crystal	symmetry	case	theory	result	expt.
CsSbSn	P6₃mc	-	r²SCAN+rVV10	shear modulus 14 GPa; Young's modulus 36 GPa	-
B2OS2	R3m	-	rev-vdW-DF2	net moment 0.0 μB per atom	-
Hg₂SiTe₄	I4̄2m	-	r²SCAN+rVV10	density 6.65 g/cm³; energy above competing phases 18 meV/atom; cohesive energy 2.46 eV/atom	-
BiMgSeI3	P3m1	wavelength: 530, thickness: 500, diameter: 5, bias: 0, gap: HSE06, bands: semilocal	a photodiode's simulation (drift-diffusion, with HSE06's gap and AMSET on r²SCAN's bands)	photodiode bandwidth 1.22 GHz; quantum efficiency at 530 nm 100 %; bandwidth-efficiency product 1.22 GHz; saturation current density 108.4 A/cm²	-
AlGeSe	R3̄m	-	r²SCAN+D4	energy of formation -0.6 eV per atom	-
Mn₂NaO₁₂Pb₂V₃	I4̄2d	-	r²SCAN+U	net moment 0.0 μB per atom	-
wurtzite AlAs	-	-	HSE06+D3	volume 22 Å³ per atom	AlAs (F-43m): volume = 22.67 Å³/atom (diffraction)
BaC₂	Cmce	-	DFT-r2SCAN	scattering efficiency of the strongest Raman line above 50 cm⁻¹ 463.7 10⁻⁹ per cm and steradian; scattering efficiency of all the Raman lines above 50 cm⁻¹, longitudinal ones aside 1072.6 10⁻⁹ per cm and steradian; share of the strongest Raman line in the spectrum's area 43 %; highest vibration at Γ, without the longitudinal shift 1892 cm⁻¹	BaC2 (I4/mmm): highest zone-centre phonon = 1833 cm⁻¹ (Raman)
Sc2RhIr	Fm-3m	-	phonons alone in r²SCAN, at 300 K	mean free path of electrons at 300 K in r2SCAN 50.9 nm	-
O₁₂Sb₃SnTl₂	P312	-	r²SCAN+rVV10	volume 13 Å³ per atom	-
Al₂Ru	P6₃/mmc	-	HSE06+D3	theoretical band gap 0.0 eV	Al2Ru (Fddd): band gap = 0.3 eV (polycrystal, 95% dense, Arrhenius fit of resistivity above 500 K)
CaLu2O4	Fd-3m	temperature: 300	Boltzmann equation in r²SCAN	mean lattice thermal conductivity in r2SCAN at 300 K 14.8 W/(m K); lattice thermal conductivity in its worst direction at 300 K by the Boltzmann equation in r2SCAN 14.75 W/(m K); ratio of the best direction's lattice thermal conductivity to the worst's at 300 K by the Boltzmann equation in r2SCAN 1.00; mean width of the phonons, as a share of their frequency, at 300 K by the Boltzmann equation in r2SCAN 1.72 %; share of the lattice thermal conductivity that is tunnelling between modes at 300 K by the Boltzmann equation in r2SCAN 3.39 %	-